First-principles data

With HSE06+D3, we obtain for orthorhombic silicon diselenide (space group Ibam, orthorhombic) (under an applied pressure of 8 GPa) a calculated E_g^dir of 2.484 eV. With GW (G0W0@PBEsol), we obtain for orthorhombic LaYO3 (space group Pnma) a calculated E_g^dir of 7.481 eV. With B1WC, we obtain for cubic La5AgS8 (space group F-43m, cubic) a calculated E_g^dir of 3.130 eV. Calculations on hexagonal FrYS2 (space group P63/mmc, hexagonal) with hybrid DFT (HSE06) yield a calculated E_g^dir of 3.466 eV. With B3LYP, we obtain for rhombohedral MgLa2ZrO6 (space group R-3, rhombohedral) (fixed MgLa2TiO6 cell) a calculated E_g^dir of 6.578 eV. With HSE06+D3(BJ), we obtain for monoclinic PS2 (space group C2, monoclinic) a calculated E_g^dir of 3.116 eV. With DFT (PBEsol), we obtain for 10H-zinc sulfide (space group P63mc, hexagonal) (-1.6% (0001) biaxial strain) a calculated E_g^dir of 2.118 eV. Experiment gives unstrained ZnS (sphalerite, F-43m) a band gap of 3.7 eV (0 K). Calculations on monoclinic Sr2Sb2O2S3 (space group C2/m, monoclinic) (-1.2% (001) biaxial strain) with DD-RSH-CAM yield a calculated E_g^dir of 1.906 eV. In experiments on unstrained Sr2Sb2O2S3 (P21/c), the band gap is 2.44 eV (powder, diffuse reflectance). With r²SCAN+SOC, we obtain for orthorhombic Rb2AuF (space group Cmcm, orthorhombic) a calculated E_g^dir of 0.435 eV. With HSE03, we obtain for rhombohedral barium bismuthate (space group R-3, rhombohedral) (under biaxial strain of +2.25% in the (11-20) plane, other dimensions fixed) (remark: doubtful: the cells may differ in a second way, such as a distortion that only some of them made, so their differences needn't come from the stated change) a calculated E_g^dir of 1.539 eV. With HSEsol, we obtain for ZrSe2 (space group P21/m) (on the lattice of ZrS2) a calculated E_g^dir of 0.929 eV. Experimentally, unstrained ZrSe2 (P-3m1) has a smallest direct gap of 1.61 eV. Calculations on rhombohedral zinc hexafluorozirconate (space group R-3, rhombohedral) (+1.6% [0001] uniaxial strain) with HLE16 yield a calculated E_g^dir of 6.924 eV. With DFT-LDA, we obtain for orthorhombic CsZnI3 (space group Cmc21, orthorhombic) (under an applied pressure of 6 GPa) a calculated E_g^dir of 2.469 eV. Calculations on rhombohedral LiAuH2 (space group R-3m, rhombohedral) with hybrid DFT (HSE06) yield a calculated E_g^dir of 1.205 eV. With evGW0@r²SCAN, we obtain for orthorhombic AlB2PAs2 (space group Imm2, orthorhombic) (-1% [010] uniaxial strain) a calculated E_g^dir of 2.115 eV. With hybrid DFT (HSE06), we obtain for rhombohedral Pb4MgS5 (space group R-3m, rhombohedral) a calculated E_g^dir of 1.060 eV. With WC, we obtain for wurtzite GaN (space group P63mc) (+1% biaxial strain in the (10-10) plane) a calculated E_g^dir of 1.681 eV. In experiments on unstrained GaN (2H, P63mc), the band gap is 3.4 eV. Calculations on orthorhombic Zn3TeS2 (space group I212121, orthorhombic) (+2% (001) biaxial strain) with r²SCAN+rVV10 yield a calculated E_g^dir of 1.399 eV. With DFT (r2SCAN), we obtain for monoclinic KLiCdO2 (space group C2/m, monoclinic) a calculated E_g^dir of 1.723 eV. With HSE06@PBE, we obtain for sellaite (magnesium fluoride) a calculated E_g^dir of 9.342 eV. Experimentally, MgF2 (P42/mnm) has a band gap of 12.4 eV (reflectance). With RS-DDH, we obtain for hexagonal lithium iodate a calculated E_g^dir of 6.162 eV. With hybrid DFT (HSE06), we obtain for tetragonal CsRbNa2Se2 (space group P4mm, tetragonal) a calculated E_g^dir of 3.001 eV. With hybrid DFT (HSE06), we obtain for monoclinic K2AcLaSe4 (space group P2/m, monoclinic) a calculated E_g^dir of 3.172 eV. Calculations on cubic VPtAl (space group F-43m, cubic) (fixed TaPtAl cell) with DFT (PBEsol) (remark: doubtful: the gap is so narrow that the bands may be crossed or inverted) yield a calculated E_g^dir of 0.072 eV. With vdW-DF, we obtain for full-Heusler NbFe2Al (under biaxial strain of +2% in the (110) plane, other dimensions fixed) a calculated E_g^dir of 0.175 eV. With AM05, we obtain for monoclinic Sr6S5Se (space group C2/m, monoclinic) a calculated E_g^dir of 2.734 eV. With HISS, we obtain for YSc3Al2N6 (space group P2/m) a calculated E_g^dir of 2.001 eV. Calculations on CaC2-type barium peroxide (-2% [100] uniaxial strain) with hybrid DFT (HSE06) yield a calculated E_g^dir of 3.896 eV. Calculations on monoclinic CaBa4Se3S2 (space group Cm, monoclinic) (fixed CaPb4Se3S2 cell) with DFT (r2SCAN) yield a calculated E_g^dir of 1.984 eV. With hybrid DFT (HSE06), we obtain for trigonal BeZn5S3Te3 (space group P3m1, trigonal) a calculated E_g^dir of 1.269 eV. With DD-r²SCANH, we obtain for tetragonal Ca3BeN2O (space group P4/mmm, tetragonal) a calculated E_g^dir of 2.994 eV. Calculations on GaAl6BN8 (space group F-43m) (at 1.5 GPa) with revTPSS yield a calculated E_g^dir of 3.148 eV.